Calculated properties

orthorhombic Ca$_{2}$AgZn$_{3}$Sn$_{4}$ in C222, No. 21, Ge dopant on a Sn site (site 3 of 3), sublattice concentration 1/12 by r²SCAN → ΔE$_{sub}$ -0.1 eV
monoclinic GeSiC$_{3}$ in Cm, No. 8, neutral Si on the Ge site (4-fold site), calculated in a cell of 30 atoms by LDA → D(E) averaged from about 0.4 eV below to about 0.4 eV above E$_{F}$ 0.121 states/eV per atom
Si4GeSn3 in Pmm2, Ga substituting for Si (site 3 of 3), 1 in 16 by HSE06 (remark: doubtful: it includes the strain energy of another functional's geometry) → ΔE$_{sub}$ 0.1 eV
tetragonal bismuth oxytelluride (Bi$_{2}$O$_{2}$Te) in I4/mmm, No. 139 by LDA → D(E) averaged from about 0.4 eV below to about 0.4 eV above E$_{F}$ 0.075 states/eV per atom
orthorhombic CrPdAs in Pnma, No. 62, (001) slab, d$_{slab}$ = 7.5 Å by HSE06 (remark: doubtful: the result may have an error that comes from the set-up or the analysis) → largest local spin magnetic moment μ$_{spin}$ 3.618 μB
tetragonal Ba$_{2}$Mg$_{4}$Sn$_{3}$Sb in P$\bar{4}$m2, No. 115, neutral Ar at an interstitial site, supercell size: 30 atoms, reference: pure elements by PET-OMAD-S (machine-learned potential) → formation enthalpy 2.8 eV
Pd3CuSe6 in R3, Cl substituting for Se (site 1 of 2), 1 in 24 by TM (remark: doubtful: it includes the strain energy of another functional's geometry) → ΔE$_{sub}$ -0.2 eV
B-vanadium(V) oxide, Ag dopant on a vanadium site, sublattice concentration 1/8 by r²SCAN+SOC → ΔE$_{sub}$ 11.2 eV
tetragonal ScMnGe in P4/nmm, No. 129, Fe dopant on a Mn site, sublattice concentration 1/8 by HSE12 → D(E) averaged from about 0.4 eV below to about 0.4 eV above E$_{F}$ 0.268 states/eV per atom, spin polarisation near the Fermi level -43.33 %, net spin magnetization integrated over the cell 28.9 μB, largest local spin magnetic moment μ$_{spin}$ 3.937 μB
monoclinic HfTi$_{3}$Ta$_{4}$Cr$_{4}$ in P2/m, No. 10 by r²SCAN → volume 16 Å^3/atom
orthorhombic BaAg$_{2}$Sn$_{2}$ in Fmmm, No. 69 by AM05 → volume 26 Å^3/atom [expt.: BaAg2Sn2 (I4/mmm): volume = 26.26 Å³/atom (diffraction)]
trigonal Pt$_{4}$SSe$_{7}$ in P3m1, No. 156, P dopant on a Se site (site 1 of 7), sublattice concentration 1/21 by SOGGA → D(E) averaged from about 0.4 eV below to about 0.4 eV above E$_{F}$ 0.242 states/eV per atom
hexagonal Sc$_{3}$Ir$_{2}$CoSn$_{3}$ in P$\bar{6}$2m, No. 189, neutral Sn vacancy, calculated in a cell of 27 atoms by PBEsol → D(E) averaged from about 0.4 eV below to about 0.4 eV above E$_{F}$ 0.568 states/eV per atom, spin polarisation near the Fermi level -7.93 %, net spin magnetization integrated over the cell 1.201 μB, largest local spin magnetic moment μ$_{spin}$ 0.492 μB
cubic Fr$_{2}$TlRhF$_{6}$ in Fm$\bar{3}$m, No. 225, Mg dopant on a Tl site, sublattice concentration 1/4 by r²SCAN → computed largest gap near E$_{F}$ 0.834 eV, computed HOMO-LUMO gap 0.000 eV
monoclinic indium monoselenide (InSe) in Cm, No. 8 by r²SCAN+D3(BJ) → volume 30 Å^3/atom
rhombohedral Sr$_{3}$Rh$_{2}$Zn in R$\bar{3}$c, No. 167 by PBEsol → D(E) averaged from about 0.4 eV below to about 0.4 eV above E$_{F}$ 0.452 states/eV per atom
triclinic TaNb$_{3}$O$_{10}$ in P1, No. 1, neutral Ta on the Nb site (site 3 of 3), supercell size: 28 atoms, reference: pure elements by WC (remark: doubtful: it includes the strain energy of another functional's geometry) → formation enthalpy -0.7 eV
rhombohedral Nb$_{2}$AuC in R3m, No. 160, (11$\bar{2}$0) slab, d$_{slab}$ = 4.7 Å by HSE06 → D(E) averaged from about 0.2 eV below to about 0.2 eV above E$_{F}$ 0.536 states/eV per atom
tetragonal Y$_{5}$Au$_{4}$Al in P4/mmm, No. 123, (101) slab, d$_{slab}$ = 10.5 Å by HSE06 (remark: doubtful: it includes the strain energy of another functional's geometry) → surface energy 1.4 J m⁻²
rhombohedral Cd$_{4}$SnS$_{4}$Se in R3m, No. 160, neutral Cd vacancy (site 1 of 4), calculated in a cell of 30 atoms by PBEsol (remark: doubtful: it relaxed to a cell whose proportions differ from the given one's by over 8%) → D(E) averaged from about 0.4 eV below to about 0.4 eV above E$_{F}$ 0.153 states/eV per atom
rhombohedral Pb$_{2}$TaRuO$_{6}$ in R$\bar{3}$, No. 148, (11$\bar{2}$0) slab, d$_{slab}$ = 5.6 Å by HSE06 → conduction band minimum below the vacuum level 3.1 eV
tetragonal Pt$_{9}$CuSn$_{2}$ in P4/mmm, No. 123, Ag dopant on a Pt site (site 4 of 4), sublattice concentration 1/18 by rev-vdW-DF2 → D(E) averaged from about 0.4 eV below to about 0.4 eV above E$_{F}$ 0.698 states/eV per atom
Ti2Ni5Pd in I4/mmm by MACE-MPA-0 (machine-learned potential) → volume 12 Å^3/atom
monoclinic Mo$_{2}$N$_{3}$ in Cm, No. 8, (010) slab, d$_{slab}$ = 17.1 Å by HISS → conduction band minimum below the vacuum level 4.1 eV
orthorhombic WSSe in Pnnm, No. 58 by B3PW91 → computed band gap 2.0 eV [expt.: WSSe (P3m1): optical gap = 1.89 eV (film, 1 layer, 4 K, reflectance contrast and photoluminescence)]
hexagonal Ru$_{2}$CoCu in P$\bar{6}$m2, No. 187, (11$\bar{2}$0) slab, d$_{slab}$ = 6.5 Å by HSE06 (remark: doubtful) → WF 4.2 eV
monoclinic Ga$_{3}$Al$_{3}$PAs$_{5}$ in Pm, No. 6, neutral Al vacancy (site 1 of 3), supercell size: 24 atoms, reference: pure elements by LDA (remark: doubtful: it includes the strain energy of another functional's geometry) → formation enthalpy 3.8 eV
tetragonal Ag$_{2}$CdGeTe$_{4}$ in I$\bar{4}$, No. 82 by PET-OMat-S (machine-learned potential) → G$_{VRH}$ 13.28 GPa, VRH-averaged elastic modulus E 35.64 GPa, stiffness matrix element C11 49.04 GPa, stiffness matrix element C12 32.76 GPa, stiffness matrix element C13 32.18 GPa, stiffness matrix element C33 46.65 GPa
cubic Co$_{8}$N in Fm$\bar{3}$m, No. 225, (111) slab, d$_{slab}$ = 4.1 Å by HISS (remark: doubtful: the run may have ended in a false, metastable or unconverged electronic or spin state) → largest local spin magnetic moment μ$_{spin}$ 2.082 μB
orthorhombic Ba$_{2}$In in Pnma, No. 62, (100) slab, d$_{slab}$ = 15.7 Å by vdW-DF-cx → WF 0.9 eV
cubic ZrRh$_{2}$Cu in Fm$\bar{3}$m, No. 225, neutral Cu vacancy, supercell size: 32 atoms, reference: pure elements by WC (remark: doubtful: it includes the strain energy of another functional's geometry) → formation enthalpy 1.7 eV
tetragonal Ru$_{4}$Pt$_{3}$ in I4/mmm, No. 139, (110) slab, d$_{slab}$ = 9.5 Å by PET-MAD-S 1.6 (machine-learned potential) → surface energy 2.7 J m⁻²